- SnSiTe$_{2}$F$_{2}$ (space group Pmn2$_{1}$): LDA cell volume per atom 25 Å³/atom
- OsBC (space group P6$_{3}$mc): PET-OMat-S (machine-learned potential) (remark: without LO-TO splitting) highest optical phonon frequency at Γ 842 cm⁻¹
- Zr5C2N3 (space group C2/m), +5.4% shear strain between [010] and [100]: WC density of states within about 0.2 eV of the Fermi energy 0.250 states/eV per atom
- YNb (space group Cm), -3% uniaxial strain along [100]: LDA density of states within about 0.2 eV of the Fermi energy 1.255 states/eV per atom
- bismuth vanadium telluride BiVTe$_{3}$, 2D sheet, cell parameters taken from BiSbTe$_{3}$: HSE03 (remark: doubtful) conduction band minimum below the vacuum level 4.7 eV
- LaCaAlTiO6 (space group F-43m): LDA cell volume per atom 11 Å³/atom
- PtMn$_{3}$ intermetallic (space group Pm$\bar{3}$m): r²SCAN+rVV10 (remark: not the ground state) density of states within about 0.2 eV of the Fermi energy 0.971 states/eV per atom, electron spin polarization in an energy window around E$_{F}$ 17.82 %, maximum atom-resolved spin moment 3.317 μB; vs measured: ordered moment 3 μB (for Mn, give or take 0.3, at 77 K, by neutron diffraction, on a powder)
- lead tantalum titanium oxide Pb$_{2}$TaTiO$_{6}$ (space group Fm$\bar{3}$m): revTPSS (remark: doubtful: it includes the strain energy of another functional's geometry) E$_{form}$ -2.2 eV/atom
- SrAlSiH (space group P3m1): r²SCAN+rVV10 cell volume per atom 19 Å³/atom
- GaAl$_{5}$N$_{3}$P$_{3}$ (space group P3m1): MACE-MPA-0 (machine-learned potential) G$_{Hill}$ 52.08 GPa, aggregate Young's modulus Y (VRH) 136.0 GPa, second-order elastic constant C$_{11}$ 166.8 GPa, second-order elastic constant C$_{12}$ 75.53 GPa, second-order elastic constant C$_{13}$ 86.81 GPa, second-order elastic constant C$_{33}$ 235.9 GPa
- Ga$_{8}$P$_{7}$Sb (space group Cm), +1.5% uniaxial strain parallel to [010]: GLLB-SC reciprocal of the direction-averaged inverse hole effective mass 0.237 mₑ
- Ga$_{8}$P$_{7}$As (space group R3), under biaxial strain of +2% in the (0001) plane: PBEsol cell volume per atom 19 Å³/atom
- GeSi$_{2}$N$_{4}$ (space group P2$_{1}$/m), pressurized to 15 GPa: GFN1-xTB (tight binding) m$_{e}$* 1.05 mₑ
- NbCu intermetallic (space group R$\bar{3}$m): PBE density of states within about 0.2 eV of the Fermi energy 0.857 states/eV per atom, ⟨v$_{F}$⟩ 5.354 10⁵ m/s
- hafnium zirconium oxide HfZr$_{3}$O$_{8}$ (space group Cmmm): HSE06@PBE calculated min. direct gap 5.407 eV
- Hg$_{2}$SeTe (space group R3m): PBEsol second-order elastic constant C$_{44}$ 11.90 GPa, polycrystalline Poisson's ratio ν (Hill average) 0.364, polycrystalline P-wave velocity 2.832 km/s, transverse sound velocity v$_{t}$ of the polycrystalline aggregate 1.308 km/s, θ$_{D}$^el 138.7 K
- GeSnO4 (space group Cmmm), on the lattice of GeTiO4: PBE static k value 12
- niobium tungsten oxide NbWO$_{4}$ (space group Cmmm), -0.8% uniaxial strain parallel to [100]: PBE (remark: doubtful: the average over energy may be far from the value at the Fermi level itself, and can even change the other way) density of states within about 0.2 eV of the Fermi energy 0.495 states/eV per atom
- GeSb2Te4, sheet, -2% biaxial strain in its plane: PBEsol (remark: doubtful) E$_{vac}$ − E$_{VBM}$ 4.3 eV
- BiSbSe$_{3}$ (space group R3m): MACE-MPA-0+D3(BJ) (machine-learned potential) cell volume per atom 27 Å³/atom
- Co$_{3}$Pt$_{4}$Sn$_{4}$ intermetallic (space group P3m1): SevenNet-0 (machine-learned potential) G$_{Hill}$ 8.29 GPa, aggregate Young's modulus Y (VRH) 24.38 GPa, second-order elastic constant C$_{11}$ 151.2 GPa, second-order elastic constant C$_{12}$ 144.8 GPa, second-order elastic constant C$_{13}$ 120.8 GPa, second-order elastic constant C$_{33}$ 208.1 GPa
- rhombohedral BiFe2O6Ti (space group R3), +1.6% uniaxial strain along [1-100]: PET-OMat-S (machine-learned potential) (remark: not the ground state) ΔE vs. the undeformed cell 1.347 meV atom⁻¹, uniaxial stress σ (positive in tension) 2.286 GPa
- HfTiW2N4O4 (space group Cm): PET-OMat-S (machine-learned potential) lowest optical-branch frequency at the BZ center (negative for an imaginary mode) -33.53 cm⁻¹
- cesium silver yttrium chloride Cs$_{2}$AgYCl$_{6}$ (space group Fm$\bar{3}$m): HSE06@PBE calculated band gap 5.5 eV